r2SCAN gives rubidium tetracyanoplatinate in Imma a net magnetization of 0.00 μ_B/atom.
LDA gives Ta$_2$W$_5$ (10$\bar{1}$7) in R$\bar{3}$m a surface formation energy of 3.49 J/m2.
r2SCAN predicts that Sr2AlO3Br in P4/nmm has a formation enthalpy of -3.05 eV/atom.
r2SCAN predicts that HfFe$_3$Co$_8$Ga$_4$ in R$\bar{3}$m has a mass density of 9.53 g/cm3, a formation energy ΔE$_{cp}$ relative to the most competing phases of 34 meV atom⁻¹, a cohesive energy E$_c$ of 4.62 eV/atom and an electronic DOS g(E$_F$) of 0.41 per eV per atom.
r2SCANh predicts that Zn$_{15}$PtO$_{16}$ in Cm has a formation enthalpy of -1.50 eV/atom.
DD-RSH-CAM with spin-orbit coupling predicts that Li2BaTe2 in P-3m1 has a calculated band-gap energy of 3.15 eV.
r2SCANh predicts that Cu$_8$Ga$_7$OsO$_{16}$ in P1 has a formation enthalpy of -1.22 eV/atom.
r2SCAN+rVV10 gives K$_2$TcBr$_4$Cl$_2$ in I4/mmm a mass density of 3.64 g/cm3, a formation energy ΔE$_{cp}$ relative to the most competing phases of 7 meV atom⁻¹ and a cohesive energy E$_c$ of 3.31 eV/atom.
HSE06 with spin-orbit coupling gives Mg$_2$CdSe$_3$ in Cc an E$_g$ (HSE06+SOC) of 2.76 eV, a HSE06 valence-band split-off gap Δ$_{so}$ of 0.410 eV, a VB-edge spin splitting Δ$_v$ from HSE06 of 0.000 meV, a linear spin-splitting coefficient at the valence band maximum (HSE06) of 0.04 eV Å, a Rashba contribution to the spin texture at the valence band edge (HSE06) of 0.00 % and a CBM spin splitting (HSE06) of 0.000 meV.
r2SCAN predicts that Cs$_3$BiSe$_3$ in P2$_1$3 has a shear modulus of 5 GPa and a modulus of elasticity of 14 GPa.
r2SCANh predicts that In$_{31}$AlN$_{32}$ in Pm$\bar{3}$m has a net magnetization of 0.00 μ_B/atom.
HSE06 predicts that Ag$_2$CuPO$_4$ in P1 has a net magnetization of 0.00 μ_B/atom.
r2SCAN predicts that TaNb4Sb4 in I4/m has a shear modulus of 56 GPa and a modulus of elasticity of 143 GPa.
r2SCAN+rVV10 predicts that the (010) surface of ZrSnO4 in P2/c has a surface formation energy of 1.65 J/m2.
r2SCAN+rVV10 gives interstitial C in Hg2BeTe3 in Cmc21 a volume change on inserting one C atom of 6.1 Å^3 and a change in total magnetization of the cell upon insertion of one C atom of 0.00 μ_B.
RPBE gives antiperovskite Fe$_3$CuN (100) a N adsorption energy (RPBE) of -0.49 eV and a difference in energy of adsorption (H minus N) at the GGA-RPBE level of -0.166 eV.
r2SCAN+rVV10 predicts that Ga$_4$SnBi$_2$Te (102) in I$\bar{4}$2m has a surface formation energy of 0.58 J/m2.
r2SCAN+rVV10 gives α-gallium phosphate (01$\bar{1}$2) in P3$_1$21 an electron affinity E$_{ea}$ calculated with a semilocal XC functional of 3.06 eV and a VBM depth below vacuum (semi-local functional) of 8.46 eV.
r2SCAN predicts that La2Cu2Sn in P4/mbm has an incompressibility of 63 GPa.
r2SCAN+rVV10 predicts that K$_3$BP$_2$ in C2/c has a shear modulus of 10 GPa and a modulus of elasticity of 25 GPa.
HSE06+D3 gives potassium cadmium trichloride in Pnma a cell volume per atom of 24.8 A^3/atom.
HSE06 gives Ho5V2O12 in C2/m (remark: 4f levels left out) a calculated minimum direct band gap of 1.91 eV.
the study of a defect (r2SCAN, against HSE06's band edges) predicts that a Bi dopant on a Zr site in α-zirconium tungstate has an E$_{form}$ (mid-gap Fermi level, growth conditions favoring the defect) of 1.09 eV.
r2SCAN+U ΔSCF, scaled to measurement gives Rb$_2$Ba$_3$I$_8$ in C2/m an estimated lowest 4f→5d absorption energy of Ce³⁺ of 3.19 eV.
r2SCAN gives Li$_2$Cu$_3$Ga (0001) in R$\bar{3}$m an E$_{vac}$ − E$_F$ of 3.76 eV.
r2SCAN gives Sm$_8$ZrPd$_7$Sb$_{16}$ in I$\bar{4}$m2 a formation enthalpy of -0.92 eV/atom.
r2SCAN gives ZrCoSn in P-62m a cell volume per atom of 17.6 A^3/atom. In experiments on it, the volume is 17.48 Å³/atom (diffraction).
r2SCAN gives MnNi$_2$ (116) in I4$_1$/amd (remark: on (116), C next to Mn, H to Mn and Ni) an energy barrier for CH$_4$ dissociation from the molecularly adsorbed state (r²SCAN) of 1.00 eV, a dissociative adsorption barrier of gas-phase CH$_4$ (r2SCAN) of 0.935 eV and a r2SCAN transition-state energy for CH$_4$ dissociation of 0.93 eV.
r2SCAN predicts that AgZnInSe$_3$ in C222$_1$ has a net magnetization of 0.00 μ_B/atom.
r2SCAN+U+rVV10 predicts that nickel selenate (112) in Cmcm has a VBM depth below vacuum of 8.00 eV.
r2SCAN+rVV10 predicts that AlTi$_2$O$_5$ in Cmcm has a calculated band-gap energy of 0.00 eV.
r2SCAN+rVV10 predicts that ordered Hg$_{0.75}$Zn$_{0.25}$Se in I$\bar{4}$2m has a mass density of 7.50 g/cm3, a formation energy ΔE$_{cp}$ relative to the most competing phases of 24 meV atom⁻¹ and a cohesive energy E$_c$ of 2.20 eV/atom.